First-principles data

We ran LDA on a neutral Sc interstitial (Sc_i) in ScTi2Al4 in #139 (28-atom cell, from the pure elements) (remark: doubtful: it includes the strain energy of another functional's geometry) and found that its formation energy is 1.3 eV. When TiPd in P4/mmm is calculated with HISS, the calculated band gap is 0.0 eV. We ran HSE06 on the (11-20) surface of MgLuAlO4 in R3m (6.7 Å film) and found that its electron affinity is 1.7 eV. When a (110)-oriented slab of Mg4AgIn5 (about 9 Å thick) is calculated with TM (remark: doubtful), the density of states within about 0.2 eV of the Fermi level is 0.502 states/eV per atom. When Pd substituting for Au (5-fold site) in Sr2Au3Ga4Bi in C222 (1 in 9) is calculated with PBEsol, the substitution energy is -0.2 eV. We ran r²SCAN on YScGa2O6 in P-3 and found that its hole mass (harmonic mean over directions) is 1.742 m_e and its energy of mixing from YGaO3 and ScGaO3 in the P63cm structure is -1.568 meV/atom. When a neutral W-on-Ti antisite defect (W_Ti) in TiWB2 in #38 (28-atom cell) is calculated with optB88-vdW, the density of states within about 0.4 eV of the Fermi level is 0.281 states/eV per atom. When Cu substituting for Cd (Cu_Cd) in CdInGaO4 in #8 (1 in 4) is calculated with r2SCAN+D4, the net spin moment of the cell is 1 μB and the largest spin moment on one atom is 0.681 μB. When a (100)-oriented slab of Fe3Ir8 (about 8 Å thick ({510} on the underlying cubic axes), with Co for the outermost Ir) is calculated with HSEsol, the calculated band gap is 0.0 eV. When Ti5Ru4Ga in P4/mmm is calculated with r²SCAN, the lattice constant a is 3.085 Å and the lattice constant c is 15.36 Å. When undoped InSe (P63/mmc) is measured, the band gap is 1.27 eV (300 K, optical absorption). We ran DD-RSH-CAM on Zr substituting for In (Zr_In) in beta-indium monoselenide (1 in 16) (remark: doubtful: the k-mesh, or the interpolation on it, may be too coarse) and found that its calculated widest gap near the Fermi level is 0.996 eV, its net spin moment of the cell is 0.500 μB and its largest spin moment on one atom is 0.214 μB. When ordered Ga0.5Al0.5P in #10 is calculated with r²SCAN, the lattice constant a is 6.674 Å, the lattice constant b is 3.855 Å and the lattice constant c is 6.834 Å. We ran TM on VMoS2Se2 in #8 and found that its magnetic moment is 0.1 μB/atom. We ran HSE06 on CoCuAl2 in #67 and found that its density of states within about 0.4 eV of the Fermi level is 0.093 states/eV per atom. We ran PBEsol+U on the YCuO3(1 0 0) surface in #62 (9.3 Å film) and found that its calculated band gap is 0.3 eV. When a neutral Mg vacancy (V_Mg) (next to 8 Mg, 5 Pt and 2 Zr) in Mg3ZrPt2 in #26 (24-atom cell) is calculated with r²SCAN, the density of states within about 0.4 eV of the Fermi level is 0.503 states/eV per atom.